Simulation summary

[r²SCAN] Sr3Y2Si3 (space group Pc): mean atomic volume = 30.4 Å3/atom
[r²SCAN] Mn3Ir9B4 (space group #160): mean atomic volume = 12.4 Å3/atom
[r2SCAN+rVV10] AgAu2BiO (space group #1): mean atomic volume = 19.1 Å3/atom
[r²SCAN] Nb3N2 (space group C2/m): mean atomic volume = 12.4 Å3/atom
[r2SCAN+rVV10] InAlBi2 (space group #115): mean atomic volume = 34.7 Å3/atom
[r2SCAN+U] YNi2F7 (space group #19): mean atomic volume = 12.3 Å3/atom
[r²SCAN] Y2In3N5 (space group P3m1): mean atomic volume = 15.2 Å3/atom
[PBEsol] WMoFe2 (space group #160): mean atomic volume = 12.7 Å3/atom
[r²SCAN] Cd2BeO3 (space group Cmc21): mean atomic volume = 12.1 Å3/atom
[r2SCAN+rVV10] Be2C (space group Fm-3m): mean atomic volume = 6.8 Å3/atom; vs measured: volume 6.77 Å³/atom (diffraction)
[r²SCAN] TaMnRu2 (space group #225): mean atomic volume = 14.8 Å3/atom
[r2SCANh] bixbyite Ti2O3 (space group Ia-3): mean atomic volume = 10.9 Å3/atom; vs measured: Ti2O3 (R-3c): volume 10.44 Å³/atom (diffraction)
[r²SCAN] ThCo2Si2 (space group #139), spin polarisation off: mean atomic volume = 15.4 Å3/atom
[r2SCAN+U+rVV10] MnFeGeO4 (space group #62): mean atomic volume = 11.8 Å3/atom
[r²SCAN] YFeCo3Ni (space group #187): mean atomic volume = 13.9 Å3/atom
[r²SCAN] Sr3ZrO5 (space group #1): mean atomic volume = 16.1 Å3/atom
[r2SCAN+rVV10] BiNbSb2Te6 (space group #157): mean atomic volume = 31.3 Å3/atom
[r²SCAN] BaAlRhO4 (space group P4/nmm): mean atomic volume = 12.4 Å3/atom
[r²SCAN] CrNi2Ir (space group #59): mean atomic volume = 12.0 Å3/atom
[r²SCAN] PtAu2ZrO5 (space group #6): mean atomic volume = 13.2 Å3/atom
[r²SCAN] Zn3In2O4 (space group #119): mean atomic volume = 15.6 Å3/atom
[r²SCAN] Ti3N4 (space group #12): mean atomic volume = 10.6 Å3/atom
[r²SCAN] SrMg4O5 (space group #59): mean atomic volume = 12.0 Å3/atom
[r2SCAN+rVV10] 1T-HfTe2: mean atomic volume = 30.9 Å3/atom
[r²SCAN] Sr3RuO5 (space group Pnnm): mean atomic volume = 14.6 Å3/atom
[r²SCAN] FeIn2Si (space group P4/nmm): mean atomic volume = 18.4 Å3/atom
[r2SCAN+rVV10] ScWP2 (space group #2): mean atomic volume = 16.7 Å3/atom
[r²SCAN] Mn3WN4 (space group P-43m): mean atomic volume = 12.4 Å3/atom
[r²SCAN] SrC2 (space group #12): mean atomic volume = 19.1 Å3/atom; vs measured: SrC2 (I4/mmm): volume 19.09 Å³/atom (diffraction)
[r²SCAN] InMoO (space group #2): mean atomic volume = 16.9 Å3/atom
[r²SCAN] Ti3Nb2Sb (space group P-1): mean atomic volume = 17.9 Å3/atom
[r²SCAN] VF4 (space group #14): mean atomic volume = 12.8 Å3/atom; vs measured: volume 12.83 Å³/atom (diffraction)